Simulation summary

| Formula | Symmetry | Case | Functional | Volume [Å³ per atom] | observed |
|---|---|---|---|---|---|
| ZrICl | C2/m | - | HSE06+D3 | 27.4 | - |
| Cs2LuScS4 | R-3m, rhombohedral | - | DFT-PBEsol | 25.8 | - |
| MgHg5S2Te4 | P3m1, trigonal | +1.2% (0001) biaxial strain | PBEsol+D3 | 29.8 | - |
| RbBaAs | P-62m, hexagonal | - | DFT-PBEsol | 36.1 | - |
| Sr2MgSe3 | Immm | - | DFT-HSE06 | 27.4 | - |
| LuRhIn5 | P4/mmm, tetragonal | - | DFT-r2SCAN | 22.4 | - |
| PtSi2 | C2/m, monoclinic | - | DFT-PBEsol | 15.5 | - |
| cubic Ba2BiTaO6 | Fm-3m | at 10 GPa | PET-OMat-S (machine-learned potential) | 15.3 | - |
| Sn2Zn2TeSSe2 | P3m1, trigonal | under 6 GPa | rev-vdW-DF2 | 24.1 | - |
| Ba2UP2O10 | C2/m, monoclinic | +0.75% (100) biaxial strain | DFT-PBEsol | 15.6 | unstrained Ba2UP2O10 (C2/m): volume = 15.35 Å³/atom (293 K, diffraction) |
| LaRuIrAsP | C222 | - | PET-MAD-S 1.6 (machine-learned potential) | 18.8 | - |
| NbMo2O6 | P4_2/mnm, tetragonal | - | DFT-r2SCAN | 11.4 | - |
| V4CrMo | Cmmm, orthorhombic | - | r2SCAN+rVV10 | 13.2 | - |
| In2SSe2 | Immm, orthorhombic | - | DFT-r2SCAN | 25.1 | - |
| ordered PbSe0.5S0.5 | P4/mmm, tetragonal | - | PET-OMAD-S (machine-learned potential) | 27.1 | - |
| Co4Cu5Ni | P2/m, monoclinic | uniaxially strained by +1.6% along [100] | EAM (force field) | 11.5 | - |
| AuIn2 | Fm-3m | +1.5% biaxial strain in the (110) plane | PET-MAD-S 1.6 (machine-learned potential) | 23.9 | unstrained AuIn2 (Fm-3m): volume = 22.91 Å³/atom (diffraction) |
| PdCoPt4 | Pmmm, orthorhombic | - | DFT-PBEsol | 14.3 | - |
| RhAuCu4 | Pmmm, orthorhombic | -1.5% (001) biaxial strain | PET-OMAD-S (machine-learned potential) | 12.6 | - |
| YSnGe | P6_3/mmc, hexagonal | - | DFT-PBEsol | 24.0 | - |
| Sr2HgAsSb | Cmc2_1, orthorhombic | -0.5% (001) biaxial strain | DFT-HSE06 | 31.1 | - |
| Cd5OTe4 | I-4m2, tetragonal | under 2 GPa | DFT-r2SCAN | 29.0 | - |
| SnAs4Se7 | P-3m1, trigonal | - | rev-vdW-DF2 | 23.6 | - |
| Si2SO3 | P1, triclinic | P1 ordering, 42% unlike pairs | DFT-HSE06 | 16.9 | - |